Computed values

LiV2O5 (No. 63) by r²SCAN+U => V/N 10.5 A^3/atom; vs observed: LiV2O5 (Pnma): volume = 11.66 Å³/atom (diffraction)
Li4TiS4 (C2) by r²SCAN+rVV10 => V/N 19.2 A^3/atom
CsFe2P2 (No. 139), without spin polarization by r²SCAN => V/N 20.4 A^3/atom
ZrMnSi2 (No. 71) by r²SCAN => V/N 14.8 A^3/atom; vs observed: volume = 14.72 Å³/atom (diffraction)
CuSi2P3 (P31) by r²SCAN => V/N 17.8 A^3/atom
Fe8C (No. 139) by r²SCAN => V/N 11.2 A^3/atom
Tl2ZnF4 (No. 139) by r²SCAN => V/N 16.8 A^3/atom
Ti3V2Zn4B10 (No. 160) by GGA-PBE => V/N 10.1 A^3/atom
Au2Sn2Bi (No. 194) by r²SCAN => V/N 25.3 A^3/atom
CdBeCrF4 (P4/n) by r²SCAN+U => V/N 17.2 A^3/atom
V4O7(OH) (Pm) by r²SCAN => V/N 9.2 A^3/atom
Ag5SbS4 (No. 36) by r²SCAN => V/N 21.2 A^3/atom; vs observed: volume = 21.06 Å³/atom (diffraction)